tetragonal PtNi$_2$ [I4/mmm]
functional: EAM (force field)
volume: 12 Å3/atom

monoclinic TiAl$_2$ [P2$_1$/m]
functional: r2SCAN meta-GGA
volume: 16 Å3/atom
experiment: TiAl2 (Cmmm): volume = 16.09 Å³/atom (diffraction)

hexagonal BiBa$_3$N [P6$_3$/mmc]
functional: r2SCAN+D3(BJ)
volume: 34 Å3/atom

orthorhombic W$_2$Al$_2$BiSb [Amm2]
functional: PET-OMat-S (machine-learned potential)
volume: 18 Å3/atom

tetragonal AlGaSb$_2$ [P$\bar{4}$m2]
functional: PET-OMat-S (machine-learned potential)
volume: 30 Å3/atom

monoclinic InGa$_3$N$_2$As$_2$ [Pm]
functional: PET-OMat-S (machine-learned potential)
volume: 18 Å3/atom

15R-zinc sulphide
functional: GGA-PBEsol
volume: 19 Å3/atom
experiment: volume = 19.85 Å³/atom (15-layer polytype, diffraction)

orthorhombic ZrTa$_2$C$_3$ [Immm]
functional: PET-OMAD-S (machine-learned potential)
volume: 11 Å3/atom

monoclinic Si$_8$Ge$_7$C [Pm]
functional: PET-MAD-S 1.6 (machine-learned potential)
volume: 20 Å3/atom

tetragonal Li$_2$Zn$_2$AsP [P$\bar{4}$m2]
functional: GGA-PBE
volume: 17 Å3/atom

rhombohedral Cd$_2$NF [R$\bar{3}$m]
functional: PET-OMat-S (machine-learned potential)
volume: 15 Å3/atom

In3Al2P2As3 [R3m]
functional: r2SCAN meta-GGA
volume: 25 Å3/atom

cubic MgLiBi [F$\bar{4}$3m]
functional: PET-OMat-S (machine-learned potential)
volume: 23 Å3/atom

tetragonal Sr$_2$CaAsBr$_3$ [P4/mmm]
functional: PET-OMat-S (machine-learned potential)
volume: 34 Å3/atom

tetragonal Pd$_2$GeSi [P4/mmm]
functional: PET-MAD-S 1.6 (machine-learned potential)
volume: 15 Å3/atom

monoclinic CoNiPd$_2$ [P2/m]
functional: EAM (force field)
volume: 13 Å3/atom

PbCdTe2 [R-3m]
functional: GGA-PBE
volume: 32 Å3/atom

Te2Se [C2]
functional: r2SCAN+rVV10
volume: 31 Å3/atom

monoclinic Au$_3$CuSn$_4$ [C2/m]
functional: GGA-PBEsol
volume: 21 Å3/atom

Hf3NbC4 [R-3m]
functional: GGA-PBE
volume: 12 Å3/atom

trigonal MgIn$_2$HfO$_6$ [P$\bar{3}$m1]
functional: GGA-PBEsol
volume: 13 Å3/atom

monoclinic Sc$_2$AlN$_3$ [C2/m]
functional: GGA-PBE
volume: 11 Å3/atom

4H-silver
functional: PW91
volume: 18 Å3/atom
experiment: volume = 18.04 Å³/atom (diffraction)

orthorhombic Hf$_2$CN [Pmmn]
functional: MACE-MPA-0 (machine-learned potential)
volume: 12 Å3/atom